LaAg2PuO2Se2 (P4mm) by HSE06 hybrid DFT → computed smallest direct gap 1.94 eV
GdAlH6 (R-3m) by r2SCAN meta-GGA → computed smallest direct gap 2.90 eV
Rb$_2$O$_3$H (No. 69) by HSE06 hybrid DFT → computed smallest direct gap 2.72 eV
RuMnTlO$_6$ (No. 149) by HSE06 hybrid DFT → computed smallest direct gap 2.18 eV
Dy5V2O12 (P-1) by HSE06 hybrid DFT (remark: 4f levels left out) → computed smallest direct gap 1.77 eV
SnU$_3$Rb$_2$S$_8$ (No. 160) by HSE06 hybrid DFT → computed smallest direct gap 2.16 eV
C$_{17}$H$_{12}$BrClN$_2$O (No. 2) by HSE06 hybrid DFT → computed smallest direct gap 3.52 eV, computed band gap including spin-orbit coupling 3.49 eV
Ho$_2$CeCs$_3$Te$_6$ (No. 12) by HSE06 hybrid DFT (remark: 4f levels left out) → computed smallest direct gap 2.12 eV
Ga$_3$ZnON$_3$ (No. 1) by HSE06 hybrid DFT → computed smallest direct gap 1.52 eV, computed band gap including spin-orbit coupling 1.52 eV
CsLiCeO3 (Cmcm) by r2SCAN meta-GGA → computed smallest direct gap 2.64 eV
ReLiBr$_6$ (No. 12) by HSE06 hybrid DFT → computed smallest direct gap 0.11 eV
ordered RbCdSb$_{0.5}$P$_{0.5}$ (No. 187) by HSE06 hybrid DFT → computed smallest direct gap 0.09 eV, computed band gap including spin-orbit coupling 0.00 eV
alpha-FeSO$_4$ by r2SCAN+U → computed smallest direct gap 3.47 eV
Ta$_2$Ba$_2$O$_7$ (No. 63) by GW (G0W0 from r2SCAN) → computed smallest direct gap 4.98 eV, Z factor at the valence band edge 0.76, QP weight at the CBM 0.81, computed band gap including spin-orbit coupling 4.87 eV, computed E$_g$^dir (with SOC) 4.90 eV
Cu$_2$(NO$_3$)$_4$·5H$_2$O (No. 15) by r2SCAN+U+rVV10 → computed smallest direct gap 2.47 eV
Sb$_2$Se$_2$S (No. 166) by HSE06 hybrid DFT → computed smallest direct gap 0.31 eV, computed band gap including spin-orbit coupling 0.18 eV, computed E$_g$^dir (with SOC) 0.18 eV [experiment: Sb2Se2S (alloy, Pnma): band gap 1.25 eV (nanostructure, optical absorption)]
CdSe (No. 87) by HSE06 hybrid DFT → computed smallest direct gap 1.69 eV, computed band gap including spin-orbit coupling 1.64 eV [experiment: CdSe (hexagonal, P63mc): band gap 1.7 eV; CdSe (phase not stated): band gap 1.74 eV (direct, approximate)]
Rb3Pr2PmO6 (C2/m) by r2SCAN meta-GGA (remark: 4f levels left out) → computed smallest direct gap 3.86 eV
SnAgRb$_2$Br$_5$ (No. 36) by r2SCAN+rVV10 → computed smallest direct gap 2.65 eV, computed band gap including spin-orbit coupling 2.45 eV
CsRbSnTe3 (P-1) by HSE06 hybrid DFT → computed smallest direct gap 1.91 eV, computed band gap including spin-orbit coupling 1.61 eV, computed E$_g$^dir (with SOC) 1.82 eV
CrPSe$_2$S$_2$ (No. 12) by HSE06 hybrid DFT → computed smallest direct gap 1.95 eV
SrLi$_2$GeSe$_4$ (No. 121) by HSE06 hybrid DFT → computed smallest direct gap 2.22 eV, computed band gap including spin-orbit coupling 2.21 eV
V$_5$CdRb$_4$O$_{15}$Cl (No. 75) by HSE06 hybrid DFT → computed smallest direct gap 3.63 eV, computed band gap including spin-orbit coupling 3.60 eV
ordered Ga$_{0.5}$Al$_{0.5}$Sb (No. 160) by r2SCAN+rVV10 → computed smallest direct gap 0.70 eV, computed band gap including spin-orbit coupling 0.49 eV
KH2PO4 (P2/c) by HSE06 hybrid DFT → computed smallest direct gap 6.79 eV, computed band gap including spin-orbit coupling 6.79 eV [experiment: KH2PO4 (I-42d): band gap 6.95 eV (298 K), optical gap 7.0 eV (approximate one-photon absorption edge)]
SnLa$_2$CaO$_6$ (No. 146) by HSE06 hybrid DFT → computed smallest direct gap 5.81 eV, computed band gap including spin-orbit coupling 5.54 eV, computed E$_g$^dir (with SOC) 5.80 eV
ordered Hg$_{0.5}$Cd$_{0.5}$Te$_{0.5}$S$_{0.5}$ (No. 160) by GW (G0W0 from HSE06) → computed smallest direct gap 0.50 eV, Z factor at the valence band edge 0.70, QP weight at the CBM 0.72
Tl$_4$TeBr$_2$ (No. 122) by HSE06 hybrid DFT → computed smallest direct gap 1.65 eV, computed band gap including spin-orbit coupling 1.20 eV, computed E$_g$^dir (with SOC) 1.38 eV
K2NaTlF6 (Fm-3m) by HSE06 hybrid DFT → computed smallest direct gap 5.70 eV, computed band gap including spin-orbit coupling 5.68 eV, computed E$_g$^dir (with SOC) 5.68 eV
SnRbCsSe$_3$ (No. 12) by HSE06 hybrid DFT → computed smallest direct gap 2.71 eV, computed band gap including spin-orbit coupling 2.63 eV, computed E$_g$^dir (with SOC) 2.65 eV
Na2PbRh2O6 (C2/m) by HSE06 hybrid DFT → computed smallest direct gap 2.68 eV, computed band gap including spin-orbit coupling 2.25 eV, computed E$_g$^dir (with SOC) 2.66 eV
pyrochroite MnO$_2$H$_2$ by HSE06 hybrid DFT → computed smallest direct gap 3.58 eV